compound; space group; theory; result; lab value
Co4Y3; Amm2; PBE; mean atomic volume 18.5 Å³ per atom; -
hexagonal cesium vanadium trichloride; P6_3/mmc; PBE; mean atomic volume 28.7 Å³ per atom; volume = 27.28 Å³/atom (diffraction)
FeMoO6Ra2; P6_3mc; r2SCAN; "density ρ 8.10 g/cm^3; E_coh per atom 5.50 eV atom⁻¹"; -
TaPtSi; P21/m; PBE; mean atomic volume 15.4 Å³ per atom; -